LDA gives AlGa$_{2}$InP$_{4}$ in #6 a harmonic average of the effective mass of holes over crystal directions of 0.229 m₀.

GW (G0W0 from PBE) gives fluorite MgF2 in Fm-3m (-3% uniaxial strain along [110], other dimensions held) a calculated lowest direct band-gap energy E$_{dir}$ of 10.90 eV. In experiments on unstrained MgF2 (P42/mnm), the band gap is 12.0 eV.

PBE gives Hf$_{5}$Si$_{8}$Zr$_{3}$ in #25 (at 2 GPa) an a of 3.891 Å, a length of lattice vector b of 7.538 Å, a c-axis length of 9.625 Å, a crystal density of 8.181 g cm⁻³, a mean NN distance of 2.713 Å and an average distance from the Hf site to its first coordination shell of 2.937 Å.

revPBE gives Co$_{3}$Ge$_{2}$SiZr$_{3}$ in #174 a density of states at the Fermi level of 0.681 states/eV per atom, a spin polarization P close to the Fermi level of 5.80 % and a largest on-site spin moment of 0.242 Bohr magnetons.

PBEsol predicts that pyrophanite (manganese titanate) (-1.5% biaxial strain in the (0001) plane) has a V/N of 10.4 A^3/atom. Experimentally, unstrained MnTiO3 (R-3) has a volume of 10.89 Å³/atom (diffraction).

HSE06 gives Cd2HgSeTe2 in I-4m2 a calculated lowest direct band-gap energy E$_{dir}$ of 0.814 eV.

LDA predicts that Pd2Ge in P63/mmc has an electronic DOS in a window of about ±0.2 eV centered on the Fermi energy of 0.499 states/eV per atom.

PBEsol gives ScTaO2 in Pnnm (+0.5% biaxial strain in the (100) plane) an a of 4.929 Å, a length of lattice vector b of 6.118 Å, a c-axis length of 2.845 Å, a crystal density of 9.985 g cm⁻³, a mean NN distance of 2.242 Å and a minimum first-shell distance around O of 2.242 Å.

SCAN predicts that MgO$_{2}$Zn in #166 (remark: doubtful: it includes the strain energy of another functional's geometry) has an energy relative to the Pmmn phase of 2.47 meV atom⁻¹.

PBE predicts that SbAlNP in R3m (on the lattice of GaAlNP) has an electronic DOS in a window of about ±0.2 eV centered on the Fermi energy of 0.398 states/eV per atom and an average band velocity magnitude at E$_{F}$ of 5.182 10⁵ m/s.

PBEsol gives SrB12Si in P4/mmm (remark: doubtful: the gap is so narrow that the bands may be crossed or inverted) a calculated band-gap energy of 0.11 eV.

PBE+U gives Bi$_{2}$CrNiO$_{6}$ in #15 a magnetic moment per atom of 0.40 Bohr magnetons per atom.

MACE-MPA-0 (machine-learned potential) predicts that CdN$_{2}$Si in #187 has a V/N of 13.7 A^3/atom.

PET-OMat-S (machine-learned potential) predicts that Ge$_{3}$N$_{8}$Si$_{3}$ in #6 (+1.2% biaxial strain in the (001) plane) has a V/N of 11.8 A^3/atom.

MACE-MPA-0+D3(BJ) (machine-learned potential) predicts that Ga$_{3}$In$_{5}$Te$_{8}$ in #156 has a VRH shear modulus G of 13.40 GPa, a Hill-averaged Young's modulus of 33.17 GPa, a C$_{11}$ of 54.92 GPa, a C$_{12}$ of 21.14 GPa, a C$_{13}$ of 8.15 GPa and a C$_{33}$ of 24.87 GPa.

PET-OMat-S+D3(BJ) (machine-learned potential) gives In$_{4}$SSe$_{3}$ in #8 (remark: without LO-TO splitting) a highest-frequency Γ mode without LO–TO splitting of 268 1/cm.